formula, symmetry, system, functional, remark, result, measured
Se3 Te1 W2, -, freestanding sheet, Stillinger-Weber (force field), without LO-TO splitting, highest-frequency Γ mode without LO–TO splitting 353 cm-1, -
S8 Sn3 Zr1, No. 166, +3% biaxial strain in the (0001) plane, PBE0@PBE, -, calculated band gap 2.07 eV, -
C1 N4 Nb4 Ti1, No. 160, at 2.5 GPa, r2SCAN meta-GGA, -, DOS within ~0.2 eV of EF 0.420 states/eV per atom, -
Ga8As7P, P3m1, -2.4% biaxial strain in the (0001) plane, PET-MAD-S 1.6+D3(BJ) (machine-learned potential), -, volume 21.3 Å³ per atom, -
Ge1 Si2 Sn1, No. 157, -3% biaxial strain in the (0001) plane, r2SCAN meta-GGA, "doubtful: the k-points may have missed a band edge, or a crossing of bands", calculated band gap 0.25 eV, -
Al1 Ga1 Mg1 O4, No. 160, -, r2SCAN meta-GGA, -, volume 10.3 Å³ per atom, -
Hf1 Si4 Ti1, No. 38, -0.75% uniaxial strain along [100], DFT (PBE), -, volume 15.3 Å³ per atom, -
Au2 Li1 Pt1, No. 10, -, DFT (PBEsol), -, volume 15.5 Å³ per atom, -
CuPt-ordered InAlP2, R3m, -, PBE+D3(BJ), -, volume 22.9 Å³ per atom, -
AsSbSTe2, -, sheet, DFT (PBE), -, lowest zone-centre optic mode frequency (negative when imaginary) 41.41 cm-1, -
As1 Ga2 N2 Sb1, No. 119, -, DFT (PBE), -, volume 17.8 Å³ per atom, -
Mg4SSe3, Pm, -1.2% uniaxial strain along [001], HSE06@PBE, -, calculated band gap 3.74 eV, -
Mo1 S1 Zn1, No. 62, on the lattice of ZnBiS, DFT-LDA, -, calculated band gap 0.00 eV, -
4H-SnS₂, -, -, MACE-MPA-0+D3(BJ) (machine-learned potential), -, formation enthalpy -0.56 eV atom⁻¹, SnS2 (P-3m1): formation enthalpy -153.6 kJ/mol (298 K)
rutile-type CaBr₂, -, -, GW (G0W0@LDA), -, calculated band gap 6.61 eV, -
Co1 Cu1, No. 187, -0.8% uniaxial strain along [11-20], DFT (PBEsol), doubtful, mean transverse normal strain 0.269 %, -
Ge1 Hf1 O4, No. 65, "-2.4% biaxial strain in the (010) plane, other dimensions held", HSE06@PBE, -, calculated band gap 3.81 eV, -
HoOs2Ge2, I4/mmm, -, r2SCAN+rVV10, doubtful: it includes the strain energy of another functional's geometry, formation enthalpy -0.47 eV atom⁻¹, -
Cd1 Mg1 S1 Se1, No. 25, -3% biaxial strain in the (001) plane, GW (G0W0@PBE), -, calculated lowest direct band-gap energy E_dir 2.749 eV, -
Co1 Na5 O2 S1, No. 123, -, DFT (PBE), without LO-TO splitting, highest-frequency Γ mode without LO–TO splitting 730 cm-1, -
Nowotny–Juza LiZnP, -, +1% biaxial strain in the (001) plane, GW (G0W0@PBE), -, calculated band gap 1.74 eV, unstrained LiZnP (F-43m): band gap 2.04 eV (optical measurement at room temperature)
Ni1 Si2, No. 123, -, DFT (PBEsol), -, density 4.913 g/cc; ⟨dNN⟩ 2.361 Å; cell parameter a 2.735 Å; cell parameter along the c axis 5.190 Å; average distance from the Ni site to its 8 nearest neighbors 2.402 Å, "Ni1 Si2 (cubic, Fm-3m): density 4.83 g/cm³ (298 K)"
Hf1 N2 Nb1, No. 187, -, DFT (PBE), -, DOS within ~0.2 eV of EF 0.348 states/eV per atom; mean magnitude of the group velocity on the Fermi surface 4.539 10⁵ m/s, -
Ge1 O4 Zr1, No. 166, -, MACE-MPA-0 (machine-learned potential), doubtful: it relaxed to a cell whose proportions differ from the given one's by over 8%, lowest zone-centre optic mode frequency (negative when imaginary) -133.1 cm-1, -
Mg1 O2 Sn1, No. 99, at 2 GPa, r2SCAN+D3(BJ), -, reciprocal of the direction-averaged inverse hole effective mass 1.023 mₑ, -
Mo3 S8 W1, No. 25, +5.4% shear strain between [100] and [010], PBE+D3(BJ), -, εs 12.6, -
SbNbCl4I4, Pmmm, -, vdW-DF-cx, -, calculated band gap 0.00 eV, -
cubic perovskite CsCdF₃, No. 221, +2.4% uniaxial strain along [001], HSE06@PBE, -, calculated band gap 5.22 eV, -
Ta2CO, P-6m2, at 15 GPa, DFT (PBEsol), -, volume 10.6 Å³ per atom, -
K1 O6 Sc1 Sn2, No. 38, at 16 GPa, PET-OMat-S+D3(BJ) (machine-learned potential), -, volume 12.2 Å³ per atom, -
Cd1 In2 O4, No. 74, -, DFT (PBE), doubtful: the gap is so narrow that the bands may be crossed or inverted, calculated lowest direct band-gap energy E_dir 0.060 eV, -
In1 N5 Sc2 Y2, No. 160, -, DFT (PBE), doubtful: it includes the strain energy of another functional's geometry, formation enthalpy -1.35 eV atom⁻¹, -